Calculated properties

ordered Cd$_{0.5}$Hg$_{0.5}$O in P4/mmm, +1.5% biaxial strain in the (001) plane | PET-OMat-S (machine-learned potential) | atomic volume: 15 Å³/atom [experiment: unstrained Cd0.5Hg0.5O (C2/m): volume = 15.04 Å³/atom (diffraction)]
Pd3Ag3Sn2 in R-3m | PBE | atomic volume: 18 Å³/atom
TaTiV$_2$O$_8$ in Cm | CHGNet 0.3.0 (machine-learned potential) | atomic volume: 13 Å³/atom
ZrCrN$_2$ in P$\bar{6}$m2 | PBE (remark: not the ground state) | atomic volume: 13 Å³/atom
ordered GaP$_{0.5}$Sb$_{0.5}$ in F$\bar{4}$3m | r2SCAN | atomic volume: 24 Å³/atom
NbO2 in I41/a | PBE | atomic volume: 12 Å³/atom
MnNi$_2$Sn$_3$O$_9$ in C2/c | PBE+U | atomic volume: 12 Å³/atom
LiMgO$_2$ in P4/mmm, at 10 GPa | PBEsol | atomic volume: 9 Å³/atom
TiVP2 in Imm2, +1.6% biaxial strain in the (010) plane | LDA | atomic volume: 14 Å³/atom
Ga2AlPAs2 in Pm | r2SCAN | atomic volume: 22 Å³/atom
CdCaF$_4$ in Cmmm | PBE+U | atomic volume: 16 Å³/atom
L11 NiCu in R-3m, -2.4% biaxial strain in the (0001) plane | EAM (force field) | atomic volume: 11 Å³/atom
BiCuSeO in P4/nmm | LDA | atomic volume: 17 Å³/atom
SrMn$_2$BiO$_6$ in I4mm, -3.6% uniaxial strain along [100] | r2SCAN | atomic volume: 11 Å³/atom
Ba$_2$ZrHfO$_6$ in P4/mmm | MACE-MPA-0+D3(BJ) (machine-learned potential) | atomic volume: 15 Å³/atom
GaAs (gallium arsenide) in P6$_3$/mmc, at 4 GPa | PBE+D3(BJ) | atomic volume: 18 Å³/atom [experiment: GaAs (F-43m) at ambient pressure: volume = 22.59 Å³/atom (diffraction)]